DFT results

## SnHgCu₂S₄ (I4̄2m, #121)
DFT-HSE06 results
calculated largest spacing between adjacent energy levels near the Fermi level: 0.693 eV
calculated ε(lowest unoccupied) − ε(highest occupied): 0.693 eV
experiment: optical gap 0.9 eV (at an unstated temperature)

## W₅S₇Se₃ (Cm, #8), point defect Br(Se) (site 3 of 3), on 1 of 9 sublattice sites
HSE06+D3(BJ) results
calculated largest spacing between adjacent energy levels near the Fermi level: 1.291 eV
calculated ε(lowest unoccupied) − ε(highest occupied): 0.000 eV
experiment: WS1.4Se0.6 (alloy, P63/mmc): optical gap 1.81 eV (1 layer, micro-photoluminescence peak)